Calculations on Sc2HfO4S (space group P6_3/mmc) with DFT (PBE) yield a ΔEf of -3.15 eV/atom.
With r²SCAN+U, we obtain for Li2AlCrO4 (space group R-3m) a largest local moment of 2.38 μB, a magnetisation μ0M of 0.00 T and a min(E_non-FM) − EFM of -81 meV per magnetic atom.
With r2SCAN meta-GGA, we obtain for NiFe2WN4 (space group I-42m) a theoretical density of 7.57 g/cm3, an energy above the convex hull of competing phases of 75 meV atom⁻¹, an atomization energy per atom of 5.33 eV/atom and a DOS(EF) of 0.14 per eV per atom.
Calculations on Pa4OsTe3 (space group Im-3m) with r2SCAN meta-GGA yield an average volume per atom of 25.5 Å3/atom.
Calculations on Li9Fe5O14 (space group P1) with r²SCAN+U yield a ΔEf of -1.85 eV/atom.
With HSE06 hybrid DFT, we obtain for BiCu2BS4 (space group I-42m) a calculated direct gap Eg^dir of 0.96 eV.
With r2SCAN meta-GGA, we obtain for yttrium platinum borocarbide (space group I4/mmm) a calculated band gap of 0.00 eV. Experiment gives it a band gap of 0 eV (LuNi2B2C type, a metal, no gap).
With r2SCAN meta-GGA, we obtain for Ni4BeAl (space group P4/mmm) a magnetization M of 0.00 μ_B/atom.
With spin-polarised G0W0 from HSE06, we obtain for hematite (ferric oxide) an E(lowest unoccupied d) − E_CBM (G₀W₀/HSE06) of 0.00 eV.
Calculations on NaLiBi2O4 (space group C2) with r2SCAN meta-GGA yield a magnetization M of 0.00 μ_B/atom.
With r2SCAN meta-GGA, we obtain for RbPbBr3 (space group Cmcm) a high-frequency dielectric constant ε∞ (r2SCAN) of 3.86.
Calculations on Cr2B (space group I4/mcm) with DFT (PBE) yield an average volume per atom of 9.4 Å3/atom. Experimentally, it has a volume of 9.67 Å³/atom (diffraction).